{"compound": "GePbCSn", "space_group": "No. 156", "system": "+3% (0001) biaxial strain", "method": "GGA-PBE", "calculated E_gap [eV]": 0.00}
{"compound": "Ba2NdPaO6", "space_group": "Fm-3m", "method": "HSE", "calculated E_gap [eV]": 4.49}
{"compound": "Zn4Mg4S5Se3", "space_group": "No. 160", "method": "GGA-PBEsol", "calculated E_gap [eV]": 1.75}
{"compound": "ordered Cd0.5Zn0.5S", "space_group": "No. 156", "system": "uniaxially strained by +2% along [0001], zero transverse strain", "method": "HSE06@PBE", "calculated E_gap [eV]": 2.30}
{"compound": "stishovite (silica)", "space_group": "No. 136", "system": "uniaxial [110] strain of -1.2%", "method": "GW (G₀W₀@PBE)", "calculated E_gap [eV]": 7.89, "measured": "unstrained SiO2 (P42/mnm): optical gap = 8.75 eV (single crystal, 290 K, optical absorption threshold)"}
{"compound": "HfCl4 (hafnium tetrachloride)", "space_group": "No. 13", "method": "DFT-LDA", "calculated E_gap [eV]": 3.71}
{"compound": "InTi2C MAX phase", "method": "GGA-PBEsol", "calculated E_gap [eV]": 0.00, "measured": "band gap = 0 eV (a metal, no gap)"}
{"compound": "TaNbN", "space_group": "P4/nmm", "system": "+2% biaxial strain in the (110) plane, other dimensions held", "method": "GGA-PBEsol", "calculated E_gap [eV]": 0.00}
{"compound": "MgSiN2 (magnesium silicon nitride)", "space_group": "No. 156", "method": "GW (G₀W₀@PBE)", "calculated E_gap [eV]": 2.94, "measured": "MgSiN2 (Pna21): band gap = 5.6 eV (X-ray emission and absorption)"}
{"compound": "ordered Ge0.5Si0.5O2", "space_group": "No. 173", "system": "-2% (0001) biaxial strain", "method": "HSE06@PBE", "calculated E_gap [eV]": 6.16}
{"compound": "VTaO5", "space_group": "No. 11", "method": "HSE", "calculated E_gap [eV]": 2.98}
{"compound": "Sn2ZnGeO4", "space_group": "No. 8", "system": "(100)-plane biaxial strain: +2.4%, cell clamped out of plane", "method": "GGA-PBE", "calculated E_gap [eV]": 1.31}
{"compound": "In3P2As", "space_group": "No. 44", "method": "HSE", "calculated E_gap [eV]": 0.86}
{"compound": "GaInPSb", "space_group": "No. 25", "method": "TASK", "calculated E_gap [eV]": 0.34}
{"compound": "PtGe3S2Se2", "space_group": "No. 44", "method": "rVV10", "calculated E_gap [eV]": 0.00}
{"compound": "SnAl2Ga2O8", "space_group": "No. 12", "system": "(100)-plane biaxial strain: +2%, cell clamped out of plane", "method": "r²SCAN", "calculated E_gap [eV]": 3.30}
{"compound": "VInCs4P4", "space_group": "No. 23", "system": "+4.5% [010]/[100] shear strain", "method": "PBE+SOC", "calculated E_gap [eV]": 0.17}
{"compound": "SnSi5C6", "space_group": "Cm", "system": "+0.75% uniaxial strain along [001]", "method": "HSE06@PBE", "calculated E_gap [eV]": 2.79}
{"compound": "GaAl2BAs4", "space_group": "No. 111", "system": "+2.4% (001) biaxial strain", "method": "HSE06@PBE", "calculated E_gap [eV]": 0.93}
{"compound": "Cd6STe5", "space_group": "P-4m2", "method": "r²SCAN", "calculated E_gap [eV]": 1.07}
{"compound": "GaB2N2P", "space_group": "No. 156", "system": "pressure: 10 GPa", "method": "HSE06@PBE", "calculated E_gap [eV]": 1.23}
{"compound": "ordered ZnS0.5Se0.5", "space_group": "No. 115", "system": "uniaxial [001] strain of -1.2%", "method": "PBE0@PBE", "calculated E_gap [eV]": 3.29}
{"compound": "ordered ZrBr2.5Cl1.5", "space_group": "No. 1", "system": "-1.2% (010) biaxial strain", "method": "PBE0@PBE", "calculated E_gap [eV]": 4.93}
{"compound": "β-HgS", "space_group": "F-43m", "method": "PBE0", "calculated E_gap [eV]": 0.54, "measured": "HgS (F-43m): optical gap = 0.54 eV (film, absorption edge from transmission and reflection)"}
{"compound": "CdMgSSe", "space_group": "No. 156", "method": "r²SCAN", "calculated E_gap [eV]": 1.97}
{"compound": "ordered Ge0.1Si0.9", "space_group": "No. 8", "system": "uniaxial [010] strain of +1%", "method": "GGA-PBEsol", "calculated E_gap [eV]": 0.35}
{"compound": "ordered WS0.5Se1.5", "space_group": "No. 156", "method": "GW (G₀W₀@PBE)", "calculated E_gap [eV]": 1.16}
{"compound": "CuF2 (copper(II) fluoride)", "system": "nanosheet, -1.2% equibiaxial in-plane strain", "method": "rSCAN", "calculated E_gap [eV]": 1.50}
{"compound": "PbScPBr2", "space_group": "No. 187", "method": "rVV10", "calculated E_gap [eV]": 0.96}
{"compound": "ordered Hf0.5Zr0.5O2", "space_group": "No. 88", "method": "HSE06@PBE", "calculated E_gap [eV]": 6.27}
{"compound": "InGa3O6", "space_group": "Cm", "system": "at 1.5 GPa", "method": "HSE06@PBE", "calculated E_gap [eV]": 3.37, "measured": "In0.5Ga1.5O3 (alloy, monoclinic beta-Ga2O3 type (dominant), C2/m): band gap = 4.55 eV (film)"}
{"compound": "AlB2-type titanium diboride", "system": "+3.38% [0001]/[1-100] shear strain", "method": "r²SCAN", "calculated E_gap [eV]": 0.00, "measured": "unstrained TiB2 (P6/mmm): band gap = 0 eV (a metal, no gap)"}